formula & symmetry & case & theory & remark & result & observed \\
\hline
RhW & #51 & - & PBEsol & without LO-TO splitting & top optical phonon 235 cm-1 & - \\
SrCaIrPtSn4 & Amm2 & - & r2SCAN & - & volume 23.6 Å³/atom & - \\
Sr2Mg3GaSn4 & P-4m2 & - & PET-MAD-S 1.6 (machine-learned potential) & without LO-TO splitting & top optical phonon 292 cm-1 & - \\
VPd3 & P63/mmc & +1.5% biaxial strain in the (0001) plane & MEAM (force field) & - & energy relative to the unstrained cell 6.693 meV/atom; mean in-plane stress, positive in tension 4.707 GPa & - \\
Al3BN2Sb2 & Pm & on the lattice of Ga3BN2Sb2 & r²SCAN+D4+SOC & - & density of states within about 0.2 eV of the Fermi level 0.228 states/eV per atom & - \\
WSn4C5 & P3m1 & - & PBEsol+SOC & - & density of states within about 0.2 eV of the Fermi level 0.224 states/eV per atom & - \\
ScHfNO2 & Imma & at 2.5 GPa & r2SCAN & - & hole mass (harmonic mean over directions) 0.395 m_e & - \\
lead(II,IV) oxide & #55 & under biaxial strain of -0.5% in the (001) plane & r²SCAN+rVV10 & - & calculated band gap 1.24 eV & unstrained Pb3O4 (P42/mbc): band gap = 2.1 eV (diffuse reflectance spectroscopy) \\
AuBiCa & #194 & pressure: 4 GPa & r2SCAN & - & volume 25.3 Å³/atom & AuBiCa (F-43m) at ambient pressure: volume = 26.80 Å³/atom (diffraction) \\
BiISr$_{2}$ & #123 & - & r2SCAN & - & bulk modulus 28 GPa & - \\
BGa$_{4}$P$_{5}$ & #160 & pressure: 9 GPa & r2SCAN & - & volume 17.1 Å³/atom & - \\
MgCdHg4S6 & Cm & +1.6% uniaxial strain along [100], other dimensions held & r2SCAN & - & mean electron mass 0.10 m_e & - \\